In the lab, Pb7Bi4Se13 (C2/m) shows a volume of 28.80 Å³/atom (300 K, diffraction). With r2SCAN+rVV10, we obtain for Pb7Bi4Se13 in C2/m, #12 a volume of 29 Å³ per atom.
With r2SCAN, we obtain for Fe2IrH6 in P21/c, #14 a volume of 8 Å³ per atom.
Calculations on FeOF in Pmn21 with r2SCAN yield a volume of 11 Å³ per atom.
With HSE06, we obtain for CuSc2AsSe2 in R3m, #160 a volume of 21 Å³ per atom.
Calculations on BaPdF4 in Cmc21, #36 with r2SCAN+rVV10 yield a volume of 16 Å³ per atom.
With r2SCAN+U, we obtain for Cu2CdPtO4 in Cmmm, #65 a volume of 13 Å³ per atom.
Calculations on Ca5Fe2N4 in P4/ncc with r2SCAN yield a volume of 18 Å³ per atom.
Calculations on HgZnGeTe4 in I-4 with r2SCAN+rVV10 yield a volume of 31 Å³ per atom.
Calculations on InSnGeAs in R3m, #160 with r2SCAN+rVV10 yield a volume of 28 Å³ per atom.
With r2SCAN, we obtain for CoRu3Sb9Te3 in R3, #146 a volume of 25 Å³ per atom.
With r2SCAN, we obtain for ScGaTi2NbSbO12 in Cmm2, #35 (no spin) a volume of 11 Å³ per atom.
Calculations on Ba2La2Nd2Mg3HfTa2O18 in P-3, #147 with r2SCAN yield a volume of 13 Å³ per atom.
With HSE06, we obtain for ZnThN2 in P4/mmm, #123 a volume of 13 Å³ per atom.
With r2SCAN, we obtain for Y4Pt4O13 in Imm2, #44 a volume of 12 Å³ per atom.
Calculations on CoZn in P4/mmm, #123 with r2SCAN yield a volume of 12 Å³ per atom.
In the lab, NiSi (Pnma) shows a volume of 12.15 Å³/atom (diffraction). With r2SCAN, we obtain for orthorhombic nickel monosilicide in Pnma, #62 a volume of 12 Å³ per atom.
With r2SCAN+rVV10, we obtain for chalcopyrite BeSiP2 a volume of 17 Å³ per atom.
Calculations on phosphorus oxynitride (PON) in I41/a, #88 with r2SCAN yield a volume of 16 Å³ per atom.
Calculations on MgInAlS4 in Imma with r2SCAN+rVV10 yield a volume of 20 Å³ per atom.
With r2SCAN, we obtain for triiron aluminide (Fe3Al) in I4/mmm, #139 a volume of 12 Å³ per atom.
Calculations on OsTc3N2 in P3m1, #156 with r2SCAN yield a volume of 11 Å³ per atom.
With r2SCAN, we obtain for LaTh2H6 in I4/mmm, #139 a volume of 14 Å³ per atom.
With r2SCAN, we obtain for PdAg3H in P4/mmm a volume of 14 Å³ per atom.
Calculations on TiFe6Co in I4/mmm with r2SCAN yield a volume of 12 Å³ per atom.
Calculations on Ni2VO4F in P21/c, #14 with r2SCAN+U yield a volume of 13 Å³ per atom.
Calculations on HfSn2S4 in Pnma with r2SCAN+rVV10 yield a volume of 24 Å³ per atom.
In experiments on ZrGe2 (Cmcm), the volume is 17.78 Å³/atom (diffraction). Calculations on zirconium digermanide (ZrGe2) in Cmcm, #63 with r2SCAN yield a volume of 18 Å³ per atom.
With r2SCAN, we obtain for Cs2Na3InO4 in P21/c, #14 a volume of 19 Å³ per atom.
With r2SCAN+rVV10, we obtain for K3InP2 in Ibam, #72 a volume of 31 Å³ per atom.
Calculations on SrTi2SnO6 in R32, #155 with r2SCAN yield a volume of 12 Å³ per atom.
When KNbSi2O7 (P4bm) is measured, the volume is 14.13 Å³/atom (diffraction). Calculations on rippite (KNbSi2O7) with r2SCAN yield a volume of 14 Å³ per atom.
Calculations on V2W3O14 in Pmmn, #59 with r2SCAN+U yield a volume of 13 Å³ per atom.